DFT results

Compound	Symmetry	Case	Theory	Remark	E_form [eV per atom]	measured
SrPt2SnSi	P4/nmm	-	DFT (r2SCAN)	-	-0.9	-
ordered PbCd0.5Hg0.5S1.5Se0.5	R3m	2 + 2 superlattice	DFT (PBEsol)	-	-0.4	-
Hf2RuRh	P4/mmm	1 + 1 superlattice	RPA@r²SCAN	doubtful: it includes the strain energy of another functional's geometry	-0.8	-
MoAsP	Pca2_1	2 + 2 superlattice	DFT-LDA	doubtful: it includes the strain energy of another functional's geometry	-0.4	-
IrGa	Pnma	-	DFT-LDA	doubtful: it includes the strain energy of another functional's geometry	-0.3	IrGa (Pm-3m): formation enthalpy -86.6 kJ/mol (298 K, direct synthesis calorimetry)
WMoRuRh	P4mm	1 + 1 superlattice	DFT (PBEsol)	-	-0.1	-
LuLa3O	Pm-3m	-	hybrid DFT (HSE06)	-	-1.2	-
AlB2	P6/mmm	-	PET-MAD-S 1.6 (machine-learned potential)	-	0.0	formation enthalpy -66.94 kJ/mol, or -0.2313 eV/atom (298 K)